Simulation summary

formula & symmetry & case & measured & functional & result \\
\hline
Cu$_{3}$La$_{2}$CaSi$_{3}$(0001) surface & P-6m2 & another cut & - & DFT-r2SCAN & E$_{surf}$ 1.23 J m⁻² \\
AgTmS$_{2}$ & I4$_{1}$md & - & - & DFT-r2SCAN & volume 21.2 A^3/atom \\
Al$_{2}$SrS$_{4}$ & P2$_{1}$/c & - & - & r2SCAN+U, at the ground state's structure & Eu²⁺ 5d level depth below the CBM (est.) 0.91 eV \\
NpO$_{3}$ & C2/c & - & - & DFT-r2SCAN & D$_{calc}$ 6.71 g/cm³; cohesive energy E$_{c}$ 6.19 eV per atom \\
β-MoZnO$_{4}$ & - & - & MoZnO4 (P-1): volume 14.27 Å³/atom (diffraction) & DFT-r2SCAN & volume 10.9 A^3/atom \\
ZrSiTe & Cmcm & - & ZrSiTe (P4/nmm): volume 21.66 Å³/atom (295 K, diffraction) & DFT-PBE & volume 25.3 A^3/atom \\
KSnCl3 & Cmc21 & - & - & a fit to the RPA's screening (on r2SCAN's bands) & inverse screening radius 1.21 Å⁻¹ \\
SnO grown at 300 °C (anion share 0) with Na at a doping level of 10^17 cm⁻³ & - & - & - & VASP (PBEsol with hybrid band edges) & acceptor ionization energy 0.0606 eV \\